Simulation summary

Sc₂NCl (P6₃/mmc) by DFT (PBEsol) -> ρ(300 K) for 8 nm × 8 nm wire 34.4 μΩ·cm
LiRhH (P4/mmm) by DFT (r2SCAN) -> enthalpy of formation -0.2 eV/atom
Ba(N₃)₂ (P2₁/m) by DFT (r2SCAN) -> ion-clamped dielectric constant 2.93, lowest optical phonon frequency ω_opt(Γ) 43 1/cm, frequency of the highest optical mode at the Γ point (LO–TO splitting included) 2240 1/cm
Li-Co-Ni-Al compound LiCoNiAl₄ (P4/mmm) by DFT (r2SCAN) -> ρ 4.09 g cm⁻³, energy above the convex hull of competing phases 92 meV atom⁻¹, cohesive energy 3.99 eV/atom, D(EF) 0.39 per eV per atom
barium manganese zinc phosphide BaMnZnP₂ (I4̄m2) by DFT (r2SCAN) -> DOS effective mass of electrons mde 0.86 m_0, smallest principal value of the conduction-band effective mass tensor 0.39 m_0, electron effective mass in the heaviest direction 1.56 m_0, energy separation to the next conduction band at the CBM 0.22 eV, DOS effective mass md* for holes 0.52 m_0, lowest hole effective mass in any crystal direction 0.28 m_0
La2MgO4 (P42/ncm) by r²SCAN, of the electrons alone, at long wavelengths -> refr. index 2.108, birefringence 0.084
strontium palladium silicide SrPd₂Si₂ (I4/mmm) by DFT (r2SCAN) -> mean atomic volume 19 Å3/atom
niobium antimonide NbSb (P6₃/mmc) by DFT (r2SCAN) -> net magnetic moment μ 0.0 μ_B/atom
strontium ruthenium lead hydride SrRuPbH₆ (F4̄3m) by hybrid DFT (HSE06) -> calculated minimum direct energy gap 2.51 eV
B2 LiTl by DFT (r2SCAN) -> logarithmic moment ω_log of the Eliashberg spectral function at the r2SCAN level 7.0 meV, r2SCAN London penetration depth λL in the clean limit 30 nm, clean-limit coherence length (r2SCAN) 343 nm, Fermi-surface variation of the superconducting energy gap Δ calculated with r2SCAN 22 %, twice the first moment of the Eliashberg function α²F(ω) in r2SCAN 148 meV², thermodynamic critical field μ₀H_c(T = 0 K) 24 mT
sodium zinc scandium oxide NaZn₂ScO₄ (R3̄m) by DFT (r2SCAN) -> average electron effective mass 0.35 m_0
ordered Na₀.₅Li₀.₅F (P3m1) by hybrid DFT (HSE06) -> calculated minimum direct energy gap 8.56 eV
alpha-ZrNI by DFT (r2SCAN) -> DOS effective mass of electrons mde 1.25 m_0, smallest principal value of the conduction-band effective mass tensor 0.31 m_0, energy separation to the next conduction band at the CBM 1.80 eV, DOS effective mass md* for holes 0.70 m_0, lowest hole effective mass in any crystal direction 0.19 m_0, hole effective mass in the heaviest direction 1.77 m_0
NaBa2NH2 (R-3m) by G0W0@r²SCAN (with r²SCAN's spin-orbit coupling added) -> calculated minimum direct band gap (G0W0+SOC) 2.75 eV, calculated minimum direct gap minus fundamental gap from G0W0 with spin-orbit coupling 0.00 eV
InBF₄ (Pbcn) by r²SCAN+rVV10 -> mean atomic volume 15 Å3/atom [experiment: InBF4 (Pnma): volume = 16.09 Å³/atom (diffraction)]
Ca₂TiGeO₆ (P2₁/c) by DD-r²SCANH with spin-orbit coupling -> bandgap difference (lowest direct − fundamental, DD-r2SCANH) 0.03 eV
Mg₂GePBr₅ (P3m1) by r²SCAN+rVV10 -> net magnetic moment μ 0.0 μ_B/atom
Os-Ga compound OsGa₂ (I4/mmm) by DFT (r2SCAN) -> mean atomic volume 14 Å3/atom
Nb-Mo compound Nb₄Mo₁₁ (I4/m) by DFT (r2SCAN) -> a* minus b* in the CIE L*a*b* colour space 2
LaIr₂B₂C (I4/mmm) by DFT (PBE) -> net magnetic moment μ 0.0 μ_B/atom
BaCN₂ (I4/mcm) by hybrid DFT (HSE06) -> calculated minimum direct energy gap 4.03 eV
ordered Hf₀.₅Zr₀.₅ (Pmma) by DFT (r2SCAN) -> ρ 9.77 g cm⁻³, energy above the convex hull of competing phases 32 meV atom⁻¹, cohesive energy 6.02 eV/atom, D(EF) 0.66 per eV per atom
terbium nickel arsenide TbNi₂As₂ (I4/mmm) by DFT (r2SCAN) -> ρ 8.91 g cm⁻³, D(EF) 0.325 per eV per atom
Y-Pd-Sn compound YPd₂Sn (Fm3̄m) by DFT (r2SCAN) -> solar absorptance αs (flat surface) 44 %, −ε′/ε″ (633 nm) 0.42, spectral reflectance at 633 nm 57 %, luminous transmittance in daylight (10 nm film) 42 %, reflectivity difference ΔR between polarisations at λ = 633 nm 0 points, ratio of the second-largest to the largest principal plasma energy 1
ordered In₀.₂₅Al₀.₇₅Se (R3m) by r²SCAN+rVV10 with independent particles and HSE06's gap -> electronic contribution to the relative permittivity at the independent-particle level 6.50, variation of the optical absorption onset with polarisation 0.87 eV, photovoltaic efficiency limit for an absorber thickness of 500 nm 9.9 %, abs. coeff. (589 nm) 0.12 per μm
CdAlSbTe (R3m) by HSE06 with spin-orbit coupling -> calculated bandgap energy 1.4 eV
Ti2Sn (P63/mmc) by DFT (r2SCAN) -> ρ 6.52 g cm⁻³, energy above the convex hull of competing phases 14 meV atom⁻¹, cohesive energy 4.58 eV/atom, D(EF) 0.26 per eV per atom
rubidium thallium sulfide RbTlS (P3m1) by DFT (r2SCAN) (remark: without LO-TO splitting) -> highest-frequency Γ mode without LO–TO splitting 210 1/cm
La2O2(SO4) (C2/c) by r²SCAN+D4 -> calculated bandgap energy 5.3 eV [experiment: band gap = 5.3 eV (monoclinic)]
YBC (C2/m) by r²SCAN+rVV10 -> mean atomic volume 14 Å3/atom
BaAcAgO3 (Imm2) by DFT (r2SCAN) -> enthalpy of formation -2.4 eV/atom
Ba₂GeTe₄ (P2₁/m) by DFT (r2SCAN) -> enthalpy of formation -1.2 eV/atom